{"formula": "tetragonal perovskite TiPbO3", "case": "under uniaxial strain of +1.6% in the [001] direction", "xc": "PBE", "remark": "without LO-TO splitting", "top optical phonon [cm⁻¹]": 754, "experimental value": "unstrained TiPbO3 (tetragonal, P4mm): highest zone-centre phonon 794 cm⁻¹ (single crystal, A1(LO3) mode, Raman)"}
{"formula": "GaScN2", "sg": "R-3m, rhombohedral", "xc": "PBE", "remark": "without LO-TO splitting", "top optical phonon [cm⁻¹]": 620}
{"formula": "GePbCSn", "sg": "Pmm2, orthorhombic", "xc": "PET-MAD-S 1.6 (machine-learned potential)", "remark": "doubtful: it relaxed to a cell whose proportions differ from the given one's by over 8%; without LO-TO splitting", "top optical phonon [cm⁻¹]": 510}
{"formula": "PbGe", "sg": "F-43m, cubic", "xc": "rSCAN", "remark": "without LO-TO splitting", "top optical phonon [cm⁻¹]": 184}
{"formula": "Li2CsSb", "sg": "Fm-3m, cubic", "xc": "MACE-MPA-0 (machine-learned potential)", "remark": "without LO-TO splitting", "top optical phonon [cm⁻¹]": 197}
{"formula": "Cu2SeTe", "sg": "P-6m2, hexagonal", "case": "under uniaxial strain of -0.8% in the [0001] direction", "xc": "PET-OMAD-S (machine-learned potential)", "remark": "without LO-TO splitting", "top optical phonon [cm⁻¹]": 190}
{"formula": "LiI", "sg": "Fm-3m", "case": "at 2 GPa", "xc": "r2SCAN", "remark": "without LO-TO splitting", "top optical phonon [cm⁻¹]": 177, "experimental value": "LiI (Fm-3m): highest zone-centre phonon 144 cm⁻¹ (film, far-infrared transmission)"}
{"formula": "Sn2SSe", "case": "2D sheet, using the Pb2SSe cell parameters", "xc": "PBE", "remark": "without LO-TO splitting", "top optical phonon [cm⁻¹]": 267}
{"formula": "Ru2SnBaO6", "sg": "P4/mmm, tetragonal", "xc": "SevenNet-l3i5 (machine-learned potential)", "remark": "without LO-TO splitting", "top optical phonon [cm⁻¹]": 575}
{"formula": "GaInAsBi", "sg": "P3m1, trigonal", "xc": "LDA", "remark": "without LO-TO splitting", "top optical phonon [cm⁻¹]": 240}
{"formula": "SnGe", "sg": "P63mc", "case": "-0.8% uniaxial strain along [11-20]", "xc": "r2SCAN", "remark": "without LO-TO splitting", "top optical phonon [cm⁻¹]": 238}
{"formula": "NbHfSi2", "sg": "Pmmn, orthorhombic", "xc": "MACE-MPA-0 (machine-learned potential)", "remark": "without LO-TO splitting", "top optical phonon [cm⁻¹]": 374}
{"formula": "LiInO", "sg": "P4/mmm, tetragonal", "case": "+1.5% biaxial strain parallel to (001), zero out-of-plane strain", "xc": "LDA", "remark": "without LO-TO splitting", "top optical phonon [cm⁻¹]": 381}
{"formula": "rhombohedral KNbO3", "sg": "R3m", "case": "+0.8% biaxial strain in the (0001) plane", "xc": "LDA", "remark": "without LO-TO splitting", "top optical phonon [cm⁻¹]": 539, "experimental value": "unstrained KNbO3 (R3m): highest zone-centre phonon 600 cm⁻¹ (A1(TO) frequency)"}
{"formula": "AlGaPSb", "sg": "R3m, rhombohedral", "xc": "PET-OMat-S (machine-learned potential)", "remark": "without LO-TO splitting", "top optical phonon [cm⁻¹]": 412}
{"formula": "Zn2Hg3CdSe6", "sg": "P3m1, trigonal", "xc": "Stillinger-Weber (force field)", "remark": "without LO-TO splitting", "top optical phonon [cm⁻¹]": 313}